Simulation summary

compound & symmetry & case & theory & volume [Å³ per atom] & expt. \\
\hline
Ge5C3 & P-43m, cubic & - & PET-OMat-S (machine-learned potential) & 14.7 & - \\
Hf3ZrO8 & Pmm2, orthorhombic & P = 6 GPa & MACE-MPA-0+D3(BJ) (machine-learned potential) & 10.8 & - \\
Hf5C2N3 & R-3m, rhombohedral & (0001) plane strained biaxially by -1.2% & MACE-MPA-0 (machine-learned potential) & 11.7 & - \\
Li4ZnCd3As4 & P-43m, cubic & - & PBE+D3 & 19.6 & - \\
GeSiO4 & P321, trigonal & - & PBEsol & 16.9 & - \\
LiCNi3 & Pm-3m & - & PET-OMat-S (machine-learned potential) & 10.5 & - \\
TiW3Co8 & P-4m2, tetragonal & - & PBEsol & 11.7 & - \\
zirconium titanate (ZrTiO4) & Pmma, orthorhombic & -0.75% [010] uniaxial strain & rigid-ion Morse (force field) & 12.9 & - \\
Fe2CuNi & P3m1, trigonal & - & EAM (force field) & 11.7 & - \\
WMo5C6 & Amm2, orthorhombic & -0.5% [001] uniaxial strain & PBEsol & 10.2 & - \\
Sr2PbZrO6 & Fm-3m, cubic & - & SCAN & 14.7 & - \\
CaZnGeBi2 & P-6m2, hexagonal & - & rev-vdW-DF2 & 30.5 & - \\
Au4In5Ga3 & P-43m, cubic & - & MACE-MPA-0 (machine-learned potential) & 23.2 & - \\
Zr4CoAg & I422, tetragonal & - & EAM (force field) & 19.9 & - \\
Cu2InGaO4 & P-3m1, trigonal & - & r²SCAN & 12.3 & - \\
rock-salt TiN & Fm-3m & -3% biaxial strain in the (001) plane & PET-OMAD-S (machine-learned potential) & 8.8 & unstrained TiN (Fm-3m): volume = 9.51 Å³/atom (diffraction) \\
TiMo & Cmmm, orthorhombic & - & LDA & 15.0 & - \\
Zn3InAlO6 & R3m, rhombohedral & +1% [0001] uniaxial strain & PET-MAD-S 1.6 (machine-learned potential) & 11.5 & - \\
MgZnHfSiO6 & R3, rhombohedral & - & MACE-MPA-0 (machine-learned potential) & 10.3 & - \\
In7AlAs6Sb2 & Pm, monoclinic & - & BLYP & 32.5 & - \\
CdHgSeTe & P3m1, trigonal & -1.5% [0001] uniaxial strain & PET-OMAD-S (machine-learned potential) & 31.2 & - \\
GaAl5P6 & Cm, monoclinic & - & GFN1-xTB (tight binding) & 21.6 & - \\
HfTiV2O8 & Cmm2, orthorhombic & (010) plane strained biaxially by -1% & r²SCAN & 10.4 & - \\
In8P3As5 & Pm, monoclinic & Pm chemical order, 46% hetero-pairs & GFN1-xTB (tight binding) & 27.4 & - \\